DFT results

GW (G0W0 from r2SCAN) run on Mo3S5Se (space group R3, rhombohedral) finished: calculated direct band gap = 0.927 eV
PBEsol run on YScSb (space group P4/nmm, tetragonal) finished: heat of formation = -0.9 eV/atom
r²SCAN run on TiRuSi (space group Pnma, orthorhombic), -1% axial strain in the [010] direction finished: atomic volume = 14 Å³/atom; vs observed: unstrained TiRuSi (Ima2): volume = 14.16 Å³/atom (diffraction)
r²SCAN run on SrPdAs2O6 (space group R3m, rhombohedral) finished: polycrystalline transverse sound velocity = 2.357 km/s, Debye temperature derived from elastic moduli = 307.6 K
r²SCAN run on CoNiSi2 (space group Pmc21, orthorhombic), under biaxial strain of +0.5% in the (001) plane finished: atomic volume = 12 Å³/atom
r²SCAN run on Pd2Pt2Cu (space group Cmcm) finished: heat of formation = -0.1 eV/atom
HSE06 run on Ga6AsBi5 (space group R3, rhombohedral), using the Ga6AsSb5 cell parameters finished: calculated bandgap = 0.0 eV
rVV10 run on C8O4Se2 (space group Pca21, orthorhombic) finished: bulk modulus K = 16 GPa
r²SCAN run on CoNi (space group R-3m) finished: calculated bandgap = 0.0 eV
evGW0@r2SCAN run on InSc2Al4N7 (space group R3m, rhombohedral), under biaxial strain of +1% in the (0001) plane finished: calculated bandgap = 2.8 eV
HSE06 run on MgCdZn4O6 (space group P3), +3% biaxial strain in the (0001) plane, other dimensions held finished: calculated direct band gap = 2.445 eV, mean in-plane stress (negative in compression) = 8.161 GPa
HSEsol run on LiFeHfSnO6 (space group R3, rhombohedral) (remark: not the ground state) finished: calculated bandgap = 3.4 eV